First-principles data

monoclinic LuCu5S4 (P2/m) was studied in r2SCAN meta-GGA, where its formation energy per atom equals -0.7 eV/atom.
stannite CuZn2InS4 was studied in r2SCAN+rVV10, where its formation energy per atom equals -0.8 eV/atom.
orthorhombic CaMnO2Cl (Cmcm) was studied in r2SCAN+U, where its formation energy per atom equals -2.5 eV/atom.
Zr4Ir6Ge7 (Im-3m) was studied in GGA-PBE, where its formation energy per atom equals -0.5 eV/atom.
orthorhombic ZrCoGaAl4 (Pmm2) was studied in r2SCAN meta-GGA, where its formation energy per atom equals -0.5 eV/atom.
Li3Cu2Ag4Al3 (I4/mmm) was studied in r2SCAN meta-GGA, where its formation energy per atom equals -0.2 eV/atom.
rhombohedral SrBiCrTcO6 (R3) was studied in r2SCAN+U, where its formation energy per atom equals -2.2 eV/atom.
In the lab, CaAg2 (Imma) shows a formation enthalpy of -72.31 kJ/mol, or -0.2498 eV/atom (KHg2 type, solution calorimetry). orthorhombic CaAg2 (Imma) was studied in r2SCAN meta-GGA, where its formation energy per atom equals -0.3 eV/atom.
tetragonal KNaTiF6 (P4/nmm) was studied in GGA-PBEsol, where its formation energy per atom equals -3.3 eV/atom.
hexagonal TiFe6Ga6 (P6/mmm) was studied in r2SCAN meta-GGA, where its formation energy per atom equals -0.2 eV/atom.
Within r2SCAN meta-GGA, monoclinic VP2O7 (P21) is found to have a formation energy per atom of -2.4 eV/atom.
Within r2SCAN meta-GGA, orthorhombic ScNiIr (Imma) is found to have a formation energy per atom of -0.7 eV/atom.
cubic KMgBr3 (Pm-3m) was studied in r2SCAN+rVV10, where its formation energy per atom equals -1.8 eV/atom.
Within r2SCAN meta-GGA, orthorhombic Sr2CoO3F (C2221) is found to have a formation energy per atom of -2.7 eV/atom.
Within r2SCAN meta-GGA, orthorhombic K3SrFeO3 (Cmcm) is found to have a formation energy per atom of -1.6 eV/atom.
Within HSE06 hybrid DFT, triclinic Na2ZrGe2O7 (P-1) is found to have a formation energy per atom of -2.2 eV/atom.
Within HSE06 hybrid DFT, tetragonal BaAg2O2 (I41/amd) is found to have a formation energy per atom of -1.1 eV/atom.
rhombohedral Zr2Pd2GaSb (R3m) was studied in r2SCAN meta-GGA, where its formation energy per atom equals -0.9 eV/atom.
When DyAlO3 (Pnma) is measured, the formation enthalpy is -1794.6 kJ/mol (perovskite, 298 K). orthorhombic DyAlO3 was studied in HSE06 hybrid DFT, where its formation energy per atom equals -3.5 eV/atom.
Within r2SCAN meta-GGA, La2YC6 (C2/m) is found to have a formation energy per atom of -0.3 eV/atom.
Within r2SCAN meta-GGA, Na2OsSbO6 (P21/c) is found to have a formation energy per atom of -1.6 eV/atom.
cubic Co4P (P213) was studied in r2SCAN meta-GGA, where its formation energy per atom equals -0.1 eV/atom.
Within r2SCAN+rVV10, monoclinic CsC8P (C2/m) is found to have a formation energy per atom of 0.0 eV/atom.
monoclinic PdTa2Se6 (C2/m) was studied in r2SCAN+rVV10, where its formation energy per atom equals -0.8 eV/atom.